Calculated properties

We ran vdW-DF-C09 on Sr2RuSnO6 in I4/m and found that its electronic density of states near the Fermi level (within about 0.2 eV) is 0.486 states/eV per atom, its near-E_F spin polarization is -98.37 % and its max. atomic spin moment m_s is 1.314 μ_B.
We ran DFT-LDA on SrPbTi2S6 in P4/mmm, no. 123 (remark: doubtful: it includes the strain energy of another functional's geometry) and found that its formation energy is -1.31 eV per atom.
When Ge4Se3S in Cmc21 is calculated with DFT-LDA, the formation energy is -0.26 eV per atom.
We ran DFT (PBEsol) on Li3RuC4 in Immm, no. 71 (on the lattice of Sc3RuC4) and found that its average nearest-neighbor distance ⟨d_NN⟩ is 1.788 Å and its first-shell ⟨d⟩ at the Li site is 2.399 Å.
We ran LAK on Ni2Ge in P63/mmc (at 9 GPa) and found that its electronic density of states near the Fermi level (within about 0.2 eV) is 0.536 states/eV per atom.
We ran hybrid DFT (HSE06) on rutile TiO2 and found that its theoretical band gap is 3.38 eV. Experimentally, it has a band gap of 3.03 eV (rutile).
We ran DFT (PBEsol) on O3-NaCoO2 in R-3m and found that its volume is 9.3 Å3/atom.
When Ta3Te5Se in Cm, no. 8 is calculated with DFT (PBE), the ⟨d_NN⟩ (Ta site, 6-fold coordination) is 2.777 Å.